DFT results

1. CN₂Ti₂V [I4/mmm, no. 139]: PET-MAD-S 1.6 (machine-learned potential) GH 150.9 GPa, VRH Young's modulus 377.8 GPa, C11 484.6 GPa, C12 209.6 GPa, C13 104.9 GPa, C33 483.3 GPa
2. HfSiC2 [P3m1]: SevenNet-l3i5+D3(BJ) (machine-learned potential) GH 41.31 GPa, VRH Young's modulus 114.5 GPa, C11 240.6 GPa, C12 110.1 GPa, C13 146.3 GPa, C33 218.3 GPa
3. VPdSi [P4/nmm]: MACE-MPA-0 (machine-learned potential) (remark: doubtful: the cell is unstable against strain in DFT) GH 47.05 GPa, VRH Young's modulus 128.6 GPa, C11 185.8 GPa, C12 163.6 GPa, C13 129.8 GPa, C33 225.7 GPa
4. I₂KLi [P4/mmm, no. 123]: PBEsol GH 7.97 GPa, VRH Young's modulus 20.42 GPa, highest Gamma-point phonon wavenumber of the calculated cell 157.8 1/cm, ν_VRH 0.280, aggregate compressional wave velocity VP 2.741 km/s, vt (polycrystal) 1.515 km/s
5. rhombohedral aluminium carbide [R3̄m, no. 166], -1% (0001) biaxial strain: PBEsol GH 116.9 GPa, VRH Young's modulus 287.4 GPa, C11 354.4 GPa, C12 136.2 GPa, C13 58.96 GPa
6. Ga₄N₃P [P4̄3m, no. 215]: PBEsol GH 81.67 GPa, VRH Young's modulus 206.7 GPa, highest Gamma-point phonon wavenumber of the calculated cell 551.1 1/cm, ΔE_mix vs. F4̄3m GaP and F4̄3m GaN 206.6 meV per atom, ν_VRH 0.265, Vickers hardness (empirical model) 12.33 GPa
7. SrHgO2 [R-3m]: PBEsol GH 15.20 GPa, VRH Young's modulus 42.19 GPa, C11 77.92 GPa, C12 34.18 GPa, C13 50.77 GPa
8. BGaP₂ [P3m1, no. 156]: PET-OMat-S (machine-learned potential) GH 73.92 GPa, VRH Young's modulus 178.6 GPa, C11 183.7 GPa, C12 51.52 GPa, C13 42.16 GPa, C33 295.1 GPa
9. D022 NbPd3 [I4/mmm]: PET-OMAD-S (machine-learned potential) GH 88.20 GPa, VRH Young's modulus 231.9 GPa, C11 285.8 GPa, C12 175.1 GPa, C13 163.6 GPa, C33 301.2 GPa
10. zinc-blende AlAs [F-43m], -1.5% uniaxial strain along [110]: PBEsol GH 39.59 GPa, VRH Young's modulus 100.9 GPa, energy relative to the unstrained structure 1.763 meV per atom, σ_uniaxial (tensile > 0) -1.633 GPa, ν_VRH 0.275 [measured: unstrained AlAs (F-43m): shear modulus 42.4 GPa, Young's modulus 116 GPa, Poisson's ratio 0.27]
11. antiperovskite OPbSr₃ [Pm3̄m, no. 221]: PBEsol GH 37.70 GPa, VRH Young's modulus 89.02 GPa, C11 92.09 GPa, C12 23.61 GPa, C44 40.21 GPa, ν_VRH 0.180
12. Si2GeSn [P-4m2], +2% biaxial strain in the (001) plane: PBEsol GH 42.60 GPa, VRH Young's modulus 103.9 GPa, C11 118.9 GPa, C12 23.10 GPa, C13 43.18 GPa, C33 98.47 GPa
13. AgAl₂Cu [P3m1, no. 156]: PET-MAD-S 1.6 (machine-learned potential) GH 38.63 GPa, VRH Young's modulus 102.5 GPa, C11 145.9 GPa, C12 70.80 GPa, C13 68.58 GPa, C33 179.2 GPa
14. HgSe₂Zn [P3m1, no. 156]: PBE+D3(BJ) GH 16.96 GPa, VRH Young's modulus 46.00 GPa, C11 72.64 GPa, C12 43.09 GPa, C13 37.63 GPa, C33 101.5 GPa
15. Ir₃Nb [Pm3̄m, no. 221]: PET-OMAD-S (machine-learned potential) GH 191.2 GPa, VRH Young's modulus 474.3 GPa, C11 493.6 GPa, C12 209.5 GPa, C44 233.4 GPa, ν_VRH 0.240
16. beryllia [Fm3̄m, no. 225]: PBEsol GH 165.0 GPa, VRH Young's modulus 406.5 GPa, energy relative to wurtzite 425.7 meV per atom, ν_VRH 0.232 [measured: BeO (P63mc): Young's modulus 400 GPa (fiber), Poisson's ratio 0.201 (isotropic average of measured elastic constants); BeO (bromellite, P63mc): shear modulus 162 GPa (298 K)]
17. NaZn3 [Pm-3m]: PBEsol GH 18.03 GPa, VRH Young's modulus 47.66 GPa, C11 61.01 GPa, C12 36.44 GPa, C44 23.32 GPa, ν_VRH 0.322
18. Co₂MoRu [P4/mmm, no. 123]: SevenNet-l3i5 (machine-learned potential) GH 87.43 GPa, VRH Young's modulus 236.5 GPa, C11 347.7 GPa, C12 258.8 GPa, C13 226.8 GPa, C33 306.4 GPa
19. chalcopyrite zinc silicon arsenide: PBEsol GH 44.28 GPa, VRH Young's modulus 111.1 GPa, C11 116.7 GPa, C12 53.28 GPa, C13 55.98 GPa
20. FHNa₂ [P4/mmm, no. 123]: PET-OMAD-S (machine-learned potential) GH 26.86 GPa, VRH Young's modulus 62.00 GPa, highest Gamma-point phonon wavenumber of the calculated cell 838.5 1/cm, ΔE_mix vs. Fm3̄m NaF and Fm3̄m NaH 0.665 meV per atom, ν_VRH 0.154, aggregate compressional wave velocity VP 5.593 km/s
21. double perovskite cesium silver indium bromide [Fm3̄m, no. 225], lattice fixed to that of Cs₂AgBiBr₆: PET-OMAD-S (machine-learned potential) GH 7.41 GPa, VRH Young's modulus 19.61 GPa, C11 25.72 GPa, C12 14.94 GPa, C44 9.17 GPa, ν_VRH 0.324
22. potassium tetrafluoroargentate(III) [I4/mcm, no. 140]: PBEsol GH 10.45 GPa, VRH Young's modulus 27.59 GPa, C11 33.78 GPa, C12 15.81 GPa, C13 22.02 GPa
23. As₂In₃N [I4̄m2, no. 119]: PET-OMAD-S (machine-learned potential) GH 28.61 GPa, VRH Young's modulus 75.72 GPa, C11 123.3 GPa, C12 37.89 GPa, C13 58.38 GPa, C33 88.48 GPa
24. AlAuGa [F4̄3m, no. 216], superlattice with 1/1 periodicity: PET-OMAD-S (machine-learned potential) GH 19.63 GPa, VRH Young's modulus 55.07 GPa, highest Gamma-point phonon wavenumber of the calculated cell 226.3 1/cm, ν_VRH 0.403, aggregate compressional wave velocity VP 3.684 km/s, vt (polycrystal) 1.484 km/s